DFT results

W2TeO9 (Cmmm) was studied in PET-MAD-S 1.6 (machine-learned potential) (remark: without LO-TO splitting), where its highest zone-center phonon frequency equals 961 cm⁻¹.
Within PET-OMAD-S (machine-learned potential), a two-dimensional crystal of GeSe (+2% biaxial strain in its plane) (remark: without LO-TO splitting) is found to have a highest zone-center phonon frequency of 236 cm⁻¹.
Within r2SCAN, Hg5S3Se2 (I-4m2) (remark: without LO-TO splitting) is found to have a highest zone-center phonon frequency of 257 cm⁻¹.
Ga2CS (P3m1) (on the lattice of Al2CS) was studied in LDA (remark: without LO-TO splitting), where its highest zone-center phonon frequency equals 654 cm⁻¹.
Zr$_{3}$SrBa$_{2}$O$_{9}$ (P-3m1, #164) was studied in rigid-ion Morse (force field) (remark: without LO-TO splitting), where its highest zone-center phonon frequency equals 929 cm⁻¹.
Within PBEsol, Ga$_{3}$InAl$_{2}$As$_{6}$ (P31m, #157) (+1.6% biaxial strain in the (0001) plane) (remark: without LO-TO splitting) is found to have a highest zone-center phonon frequency of 347 cm⁻¹.
B$_{2}$NP (P-6m2, #187) was studied in LDA (remark: without LO-TO splitting), where its highest zone-center phonon frequency equals 1378 cm⁻¹.
Within MACE-MPA-0 (machine-learned potential), WC-type VC (+2% biaxial strain in the (0001) plane, other dimensions held) (remark: without LO-TO splitting) is found to have a highest zone-center phonon frequency of 479 cm⁻¹.
AlBN$_{2}$ (P3m1, #156) (+2.25% shear strain between [1-100] and [11-20]) was studied in RPBE (remark: without LO-TO splitting), where its highest zone-center phonon frequency equals 1011 cm⁻¹.
Within PET-OMAD-S (machine-learned potential), VTaN$_{2}$ (P3m1, #156) (remark: without LO-TO splitting) is found to have a highest zone-center phonon frequency of 607 cm⁻¹.
Within PBE+D3(BJ), BiIn (P4/nmm, #129) (+1.2% uniaxial strain along [001]) (remark: doubtful: the pseudopotential, basis or grid may have caused an error; without LO-TO splitting) is found to have a highest zone-center phonon frequency of 127 cm⁻¹.
AuLi2AsTe4 (P-42m) was studied in SevenNet-l3i5 (machine-learned potential) (remark: without LO-TO splitting), where its highest zone-center phonon frequency equals 338 cm⁻¹.
Within GFN1-xTB (tight binding), In2Ga3AlP6 (P3m1) (remark: without LO-TO splitting) is found to have a highest zone-center phonon frequency of 382 cm⁻¹.
Within PET-OMat-S (machine-learned potential), Ag$_{2}$Mg$_{3}$S$_{4}$ (P-43m, #215) (remark: without LO-TO splitting) is found to have a highest zone-center phonon frequency of 313 cm⁻¹.
BiAsSe$_{2}$Te (R3m, #160) was studied in PET-MAD-S 1.6+D3(BJ) (machine-learned potential) (remark: without LO-TO splitting), where its highest zone-center phonon frequency equals 213 cm⁻¹.
ZrHfBa$_{2}$O$_{6}$ (Fm-3m, #225) (on the lattice of Ba2ZrTiO6) was studied in LDA (remark: without LO-TO splitting), where its highest zone-center phonon frequency equals 913 cm⁻¹.
Within PBEsol, ReW$_{3}$ (Immm, #71) (remark: without LO-TO splitting) is found to have a highest zone-center phonon frequency of 220 cm⁻¹.
Within PET-OMat-S (machine-learned potential), ordered Ge$_{0.375}$Si$_{0.625}$ (Pmm2, #25) (+3% biaxial strain in the (001) plane) (remark: without LO-TO splitting) is found to have a highest zone-center phonon frequency of 458 cm⁻¹.
Within PBEsol, fluorite-type MgF$_{2}$ (remark: without LO-TO splitting) is found to have a highest zone-center phonon frequency of 397 cm⁻¹. Experiment gives MgF2 (rutile, P42/mnm) a highest zone-centre phonon of 511.2 cm⁻¹ (single crystal, 300 K, Raman spectroscopy).
HfRh3 (Pm-3m) (-3.6% biaxial strain in the (001) plane) was studied in PBEsol (remark: without LO-TO splitting), where its highest zone-center phonon frequency equals 235 cm⁻¹.
RuIrCo2 (P4/mmm) was studied in PET-OMat-S (machine-learned potential) (remark: without LO-TO splitting), where its highest zone-center phonon frequency equals 220 cm⁻¹.
Within PBE+D3(BJ), CdI2-type HfSe$_{2}$ (-1% biaxial strain in the (0001) plane) (remark: without LO-TO splitting) is found to have a highest zone-center phonon frequency of 224 cm⁻¹.
ScLa (P4/mmm, #123) (+2% biaxial strain in the (001) plane) was studied in PBEsol (remark: without LO-TO splitting), where its highest zone-center phonon frequency equals 169 cm⁻¹.
Within MACE-MPA-0 (machine-learned potential), Sn$_{2}$YKO$_{6}$ (Fm-3m, #225) (remark: without LO-TO splitting) is found to have a highest zone-center phonon frequency of 814 cm⁻¹.
Within r2SCAN, SnLi$_{2}$F$_{6}$ (P-31m, #162) (-0.5% uniaxial strain along [11-20]) (remark: without LO-TO splitting) is found to have a highest zone-center phonon frequency of 573 cm⁻¹.
TiCu$_{2}$Ag (F-43m, #216) was studied in SevenNet-0 (machine-learned potential) (remark: without LO-TO splitting), where its highest zone-center phonon frequency equals 181 cm⁻¹.
Within PBE, a two-dimensional crystal of Sb$_{2}$SeTe$_{2}$ (remark: without LO-TO splitting) is found to have a highest zone-center phonon frequency of 179 cm⁻¹.
Al1 Ga1 In2 S6 (R3) was studied in SevenNet-l3i5 (machine-learned potential) (remark: without LO-TO splitting), where its highest zone-center phonon frequency equals 340 cm⁻¹.
Ga$_{2}$InYO$_{6}$ (R3, #146) was studied in MACE-MPA-0 (machine-learned potential) (remark: without LO-TO splitting), where its highest zone-center phonon frequency equals 604 cm⁻¹.
W$_{2}$NbTaS$_{4}$Se$_{4}$ (P-6m2, #187) (-0.8% biaxial strain in the (0001) plane) was studied in PBE+D3(BJ) (remark: without LO-TO splitting), where its highest zone-center phonon frequency equals 409 cm⁻¹.
HfZn$_{2}$GeO$_{6}$ (R3, #146) was studied in SevenNet-l3i5 (machine-learned potential) (remark: without LO-TO splitting), where its highest zone-center phonon frequency equals 709 cm⁻¹.
Within PET-OMAD-S+D3(BJ) (machine-learned potential), ordered In$_{0.75}$Ga$_{0.25}$Se (P3m1, #156) (+1% uniaxial strain along [0001], other dimensions held) (remark: without LO-TO splitting) is found to have a highest zone-center phonon frequency of 260 cm⁻¹.